DFT results

- Ti3VO8 [Cm], -0.5% biaxial strain in the (001) plane: MACE-MPA-0 (machine-learned potential) volume per atom 12 Å^3/atom
- GeSi₂O₆ [C222, orthorhombic], pressure: 6 GPa: MACE-MPA-0 (machine-learned potential) volume per atom 14 Å^3/atom
- Mn-Fe-Pt-Ni compound MnFe₂Pt₄Ni₅ [Pmm2, orthorhombic], (100) in-plane biaxial strain of -1%: DFT (LDA) volume per atom 12 Å^3/atom
- CsCl-type HfPt: DFT-PBE volume per atom 19 Å^3/atom [experiment: volume 16.85 Å³/atom (diffraction)]